Computed values

When cubic lanthanum orthoferrite is calculated with r2SCAN meta-GGA, the magnetic moment is 0.84 μB per atom. Experiment gives LaFeO3 (orthorhombic perovskite, Pnma) a saturation moment per atom of 0.0088 μB (single crystal, in a saturating field, weak ferromagnetic moment of canted antiferromagnet).
When Ga2S3 in R-3c (+3.6% biaxial strain in the (0001) plane) is calculated with mBJ, the calculated smallest direct gap is 1.366 eV. In experiments on unstrained Ga2S3 (Cc), the band gap is 3.4 eV.
When Sn5C4Ge in R3m (+0.75% biaxial strain parallel to (0001)) is calculated with DFT-LDA, the density of states within about 0.2 eV of the Fermi level is 0.160 states/eV per atom.
We ran DFT (PBE) on B2 MgAg in Pm-3m (remark: without LO-TO splitting) and found that its highest zone-center phonon is 195 cm⁻¹.
When AgAsS in Pnma is calculated with MACE-MPA-0 (machine-learned potential), the formation energy is -0.09 eV per atom.
We ran DFT (PBE) on CsCl-type LaHg and found that its elastic constant C44 is 24.31 GPa, its Poisson's ratio (Hill average) is 0.353, its longitudinal speed of sound in a polycrystal is 2.757 km/s, its transverse speed of sound in a polycrystal is 1.314 km/s and its elastic Debye temperature is 141.5 K.
When CsCl-type TaRu is calculated with r2SCAN meta-GGA (remark: doubtful: the cell is unstable against strain in DFT), the elastic constant C11 is 106.1 GPa, the elastic constant C12 is 351.1 GPa and the elastic constant C44 is 87.77 GPa.
When Cu2InGaO4 in P-3m1 is calculated with HSE06 hybrid DFT, the calculated band gap is 1.89 eV.
When Na2TaNbO6 in R3 (+2% biaxial strain parallel to (0001)) is calculated with r2SCAN meta-GGA (remark: doubtful), the electron effective mass is 0.73 electron masses.
When TaNbO5 in Pm is calculated with DFT (PBEsol), the calculated smallest direct gap is 2.405 eV.
When SnPbSSe in R3m is calculated with PET-OMAD-S (machine-learned potential), the volume is 26.0 Å³ per atom.
When CdSeO3 in Pnma (+1.6% biaxial strain in the (010) plane) is calculated with DFT (PBEsol), the lattice constant a is 6.369 Å, the lattice constant b is 7.905 Å, the lattice constant c is 5.398 Å, the density is 5.850 g/cm³, the mean distance to the nearest neighbour is 1.845 Å and the shortest distance from Se to its first shell of neighbours is 1.731 Å. As measured, CdSeO3 (Pnma) has a = 6.277, b = 8.085, c = 5.294 Å (298 K, diffraction, on the paper's own axes).
When Cu2ZnSnSSe3 in Cm (+3% biaxial strain parallel to (001)) is calculated with PBEsol+D3(BJ), the energy relative to the unstrained cell is 8.093 meV/atom and the mean in-plane stress, positive in tension is 2.017 GPa.
We ran LAK on Nb2WMo2 in I4/mmm (-4.5% strain along [100], no Poisson relaxation) and found that its density of states within about 0.2 eV of the Fermi level is 0.491 states/eV per atom.
We ran DFT (PBEsol) on MgHg2Zn5Te8 in P3m1 (remark: doubtful: the gap is so narrow that the bands may be inverted) and found that its electron effective mass is 0.04 electron masses.
We ran SCAN on MgCd3Se2Te2 in P3m1 (remark: doubtful: it includes the strain energy of another functional's geometry) and found that its formation energy is -0.73 eV per atom.